According to HISS, V₆RhGa (space group Pm-3) has a VRH Poisson's ratio of 0.351, a polycrystalline longitudinal elastic wave velocity vl of 6.572 km s⁻¹, a vt (polycrystal) of 3.149 km s⁻¹ and a Debye temperature ΘD from the average sound velocity of 448.0 K.
At the DFT (PBEsol) level, Ti₂Al₃Ag₃ (space group Pm) shows a VRH Poisson's ratio of 0.328, a polycrystalline longitudinal elastic wave velocity vl of 5.280 km s⁻¹, a vt (polycrystal) of 2.672 km s⁻¹ and a Debye temperature ΘD from the average sound velocity of 352.9 K.
At the DFT (PBEsol) level, BeCu₂Br₄ (space group I-42m) (remark: doubtful: two programs disagree under PBEsol) shows a VRH Poisson's ratio of 0.302 and a polycrystalline longitudinal elastic wave velocity vl of 3.175 km s⁻¹.
According to DFT (PBEsol), CoNiAgAl (space group Pmm2) has a VRH Poisson's ratio of 0.346, a polycrystalline longitudinal elastic wave velocity vl of 5.307 km s⁻¹, a vt (polycrystal) of 2.577 km s⁻¹ and a Debye temperature ΘD from the average sound velocity of 369.4 K.
At the DFT (PBEsol) level, Ge₆SiO₈ (space group F-43m) shows a VRH Poisson's ratio of 0.266, a polycrystalline longitudinal elastic wave velocity vl of 4.144 km s⁻¹, a vt (polycrystal) of 2.339 km s⁻¹ and a Debye temperature ΘD from the average sound velocity of 308.4 K.
According to PET-MAD-S 1.6+D3(BJ) (machine-learned potential), HfPtS₂Se₂ (space group Cm) has a VRH Poisson's ratio of 0.282.
According to DFT (PBEsol), ZrTi₂N (space group Cmmm) has a VRH Poisson's ratio of 0.245, a polycrystalline longitudinal elastic wave velocity vl of 6.915 km s⁻¹, a vt (polycrystal) of 4.018 km s⁻¹ and a Debye temperature ΘD from the average sound velocity of 541.6 K.
According to hybrid DFT (HSE06), NbMoNiAl (space group F-43m) has a VRH Poisson's ratio of 0.306, a polycrystalline longitudinal elastic wave velocity vl of 6.279 km s⁻¹, a vt (polycrystal) of 3.322 km s⁻¹ and a Debye temperature ΘD from the average sound velocity of 452.3 K.
At the DFT (PBEsol) level, MoZn₃ (space group Pmm2) shows a VRH Poisson's ratio of 0.390, a polycrystalline longitudinal elastic wave velocity vl of 4.560 km s⁻¹, a vt (polycrystal) of 1.936 km s⁻¹ and a Debye temperature ΘD from the average sound velocity of 268.7 K.
According to hybrid DFT (HSE06), V₃SnN (space group Pm-3m) has a VRH Poisson's ratio of 0.313, a polycrystalline longitudinal elastic wave velocity vl of 6.862 km s⁻¹, a vt (polycrystal) of 3.580 km s⁻¹ and a Debye temperature ΘD from the average sound velocity of 512.4 K.
At the DFT (PBEsol) level, K₂HfNbO₆ (space group Fm-3m) shows a VRH Poisson's ratio of 0.259, a polycrystalline longitudinal elastic wave velocity vl of 7.351 km s⁻¹, a vt (polycrystal) of 4.191 km s⁻¹ and a Debye temperature ΘD from the average sound velocity of 584.7 K.
At the hybrid DFT (HSE06) level, NbCoCu4 (space group F-43m) shows a VRH Poisson's ratio of 0.366, a polycrystalline longitudinal elastic wave velocity vl of 5.242 km s⁻¹, a vt (polycrystal) of 2.412 km s⁻¹ and a Debye temperature ΘD from the average sound velocity of 349.5 K.
According to DFT (PBEsol), RbBaSb (space group F-43m) has a VRH Poisson's ratio of 0.315, a polycrystalline longitudinal elastic wave velocity vl of 2.763 km s⁻¹, a vt (polycrystal) of 1.436 km s⁻¹ and a Debye temperature ΘD from the average sound velocity of 132.3 K.
According to DFT (PBEsol), ZrCuInAl (space group Pmmm) has a VRH Poisson's ratio of 0.252, a polycrystalline longitudinal elastic wave velocity vl of 5.349 km s⁻¹, a vt (polycrystal) of 3.081 km s⁻¹ and a Debye temperature ΘD from the average sound velocity of 393.0 K.
According to PET-OMAD-S (machine-learned potential), SnP2 (space group Pa-3) has a VRH Poisson's ratio of 0.263, a polycrystalline longitudinal elastic wave velocity vl of 5.239 km s⁻¹, a vt (polycrystal) of 2.973 km s⁻¹ and a Debye temperature ΘD from the average sound velocity of 357.7 K.
According to DFT-LDA, Sr₃YO (space group Pm-3m) has a VRH Poisson's ratio of 0.292.
According to DFT (r2SCAN), TiTaWAl (space group F-43m) has a VRH Poisson's ratio of 0.338, a polycrystalline longitudinal elastic wave velocity vl of 5.032 km s⁻¹, a vt (polycrystal) of 2.489 km s⁻¹ and a Debye temperature ΘD from the average sound velocity of 327.5 K.
According to vdW-DF2, Cs₃SO₄F (space group P-43m) has a VRH Poisson's ratio of 0.326, a polycrystalline longitudinal elastic wave velocity vl of 3.521 km s⁻¹, a vt (polycrystal) of 1.791 km s⁻¹ and a Debye temperature ΘD from the average sound velocity of 208.7 K.
According to DFT (PBEsol), Pd2InAl (space group Fm-3m) has a VRH Poisson's ratio of 0.407, a polycrystalline longitudinal elastic wave velocity vl of 4.565 km s⁻¹, a vt (polycrystal) of 1.811 km s⁻¹ and a Debye temperature ΘD from the average sound velocity of 244.1 K.
At the PET-OMAD-S (machine-learned potential) level, aluminium (space group Fm-3m) shows a VRH Poisson's ratio of 0.302, a polycrystalline longitudinal elastic wave velocity vl of 6.884 km s⁻¹, a vt (polycrystal) of 3.668 km s⁻¹ and a Debye temperature ΘD from the average sound velocity of 482.4 K. In experiments on Al (Fm-3m), the Poisson's ratio is 0.34 (pure, soft), the longitudinal speed of sound is 6.4 km/s (plate (bulk) velocity), the transverse speed of sound is 3040 m/s (298 K, rolled) and the Debye temperature is 428 K (compiled low-temperature limit).
According to EAM (force field), TaNiCo4 (space group F-43m) has a VRH Poisson's ratio of 0.337, a polycrystalline longitudinal elastic wave velocity vl of 4.963 km s⁻¹, a vt (polycrystal) of 2.463 km s⁻¹ and a Debye temperature ΘD from the average sound velocity of 357.2 K.
According to DFT (PBEsol), Ni₆In₂N (space group Fm-3m) has a VRH Poisson's ratio of 0.353, a polycrystalline longitudinal elastic wave velocity vl of 5.254 km s⁻¹, a vt (polycrystal) of 2.503 km s⁻¹ and a Debye temperature ΘD from the average sound velocity of 368.8 K.
At the DFT (PBEsol) level, Pd₃Cu (space group Pmmm) shows a VRH Poisson's ratio of 0.376, a polycrystalline longitudinal elastic wave velocity vl of 4.805 km s⁻¹, a vt (polycrystal) of 2.145 km s⁻¹ and a Debye temperature ΘD from the average sound velocity of 300.0 K.
At the DFT (r2SCAN) level, Sc₄As₃Se (space group Pm-3m) shows a VRH Poisson's ratio of 0.225, a polycrystalline longitudinal elastic wave velocity vl of 5.998 km s⁻¹, a vt (polycrystal) of 3.574 km s⁻¹ and a Debye temperature ΘD from the average sound velocity of 430.4 K.